Simulation summary

With PBEsol, we obtain for stage-1 LiC6 (-1.5% biaxial strain in the (0001) plane) a strain normal to the (0001) plane of 0.144 %.
Calculations on NaAuClI (Pmm2) with LDA+U yield a hole mass (harmonic mean over directions) of 1.074 m_e.
Calculations on cubic zinc(II) sulfide (-2.4% biaxial strain in the (001) plane) with Stillinger-Weber (force field) (remark: without LO-TO splitting) yield a highest zone-center phonon frequency of 480 cm⁻¹. Experiment gives unstrained ZnS (F-43m) a highest zone-centre phonon of 277.5 cm⁻¹ (16 K, Raman scattering).
Calculations on KMgYN2 (P-4m2) (at 1 GPa) with PBEsol (remark: without LO-TO splitting) yield a highest zone-center phonon frequency of 519 cm⁻¹.
With PBEsol, we obtain for LuMn4Al8 (I4/mmm) (at 4 GPa) a lattice constant a of 8.606 Å, a lattice constant c of 4.842 Å, a density of 5.654 g/cm³, a mean distance to the nearest neighbour of 2.532 Å, a shortest distance from Al to its first shell of neighbours of 2.486 Å and a longest distance from Al to its first shell of neighbours of 3.102 Å.
Calculations on ordered Cd0.2Zn0.8S (I-4m2) with MACE-MPA-0 (machine-learned potential) (remark: without LO-TO splitting) yield a highest zone-center phonon frequency of 308 cm⁻¹.
Calculations on SnGeSi4O12 (C2) with PBEsol yield a volume of 13.6 Å³ per atom.
With PBE, we obtain for CoCuSn (P6_3/mmc) a calculated band gap of 0.00 eV.
With PBE, we obtain for ordered Mg0.5Zn0.5O (P-4m2) (+1.5% shear strain between [100] and [001]) a calculated band gap of 1.88 eV. In the lab, Mg0.5Zn0.5O (alloy, P63mc) shows a band gap of 4.5 eV (film).
With GFN1-xTB (tight binding), we obtain for SnSi3C2Ge2 (P3m1) a volume of 16.5 Å³ per atom.
Calculations on SnTeO4 (Cmmm) (at 5 GPa) with PBEsol yield a longest distance from Te to its first shell of neighbours of 2.155 Å and a change in volume of -2.735 %.
Calculations on HfVO4 (I-4m2) (started as I-4m2) with PBEsol yield a lattice constant a of 3.840 Å, a lattice constant c of 9.925 Å, a density of 6.657 g/cm³, a mean distance to the nearest neighbour of 1.947 Å and a shortest distance from V to another atom of 1.930 Å.
With r2SCAN+D3(BJ), we obtain for In4Ga4SSe7 (Pm) (-1.2% uniaxial strain along [010]) a mean electron effective mass of 0.15 electron masses.
Calculations on PbSiC2 (I-42d) with PET-MAD-S 1.6 (machine-learned potential) yield a bulk modulus of 156 GPa.
With GFN1-xTB (tight binding), we obtain for PbGe9 (Imm2) (-1.5% uniaxial strain along [100]) a volume of 25.6 Å³ per atom.
Calculations on WMoSSe3 (P3m1) (-2.25% biaxial strain in the (0001) plane) with PET-MAD-S 1.6+D3(BJ) (machine-learned potential) yield a volume of 19.2 Å³ per atom.
Calculations on Hg2As3I (C2/c) with PBE yield a formation energy of -0.11 eV per atom.
Calculations on Tl2ZnBr4 (P2_1) with HSE06@PBE yield a calculated smallest direct gap of 4.384 eV.
Calculations on PtNi4 (R-3m) (-2% biaxial strain in the (0001) plane) with PBE yield a volume of 11.8 Å³ per atom.
Calculations on boron thiophosphate (BPS4) (I222) with PBEsol+D3 yield a calculated band gap of 1.76 eV. In experiments on BPS4 (alloy, Ibam), the band gap is 3.3 eV (UV-vis-NIR spectroscopy).
With PBE, we obtain for BaPbSn2O6 (P4/mmm) (-3% uniaxial strain along [110], other dimensions held) a mean electron effective mass of 0.22 electron masses.
With PBEsol, we obtain for tantalum(III) nitride (TaN) (P-62m) (+1% biaxial strain in the (0001) plane) a strain normal to the (0001) plane of -0.508 %.
Calculations on BiCuSO (P4/nmm) with optB88-vdW (remark: doubtful) yield a mean electron effective mass of 0.25 electron masses.
With PBE, we obtain for NaKO (F-43m) a shear modulus (Hill average) of 8.63 GPa, a Young's modulus (Hill average) of 23.95 GPa, an elastic constant C11 of 76.83 GPa, an elastic constant C12 of 14.92 GPa and an elastic constant C44 of 2.23 GPa.
Calculations on SnSrRu2O6 (Imm2) with PBEsol yield a formation energy of -1.48 eV per atom.
Calculations on rock-salt NaF (Fm-3m) with GW (G₀W₀@PBE) yield a calculated band gap of 11.10 eV. Experimentally, NaF (Fm-3m) has a band gap of 11.5 eV (approximate).
Calculations on B2 caesium bromide (at 4 GPa) with PBEsol+D3 yield a mean electron effective mass of 0.45 electron masses.
With r2SCAN+SOC, we obtain for AuInSn2 (P-3m1) a formation energy of -0.05 eV per atom.
Calculations on Au2C3I (R-3m) with SevenNet-l3i5 (machine-learned potential) yield a bulk modulus of 119 GPa.
Calculations on KAgBr2 (P-3m1) (at 1 GPa) with PBE0 yield a calculated band gap of 3.79 eV.
With PBE, we obtain for Ga5AlP3As3 (Pm) (+2.4% biaxial strain in the (010) plane) a longest distance from As to its first shell of neighbours of 2.537 Å and a strain normal to the (010) plane of -1.067 %.
With RPBE, we obtain for Pb2ScVO6 (Amm2) (on the lattice of Pb2ScNbO6) (remark: doubtful) a hole mass (harmonic mean over directions) of 1.664 m_e.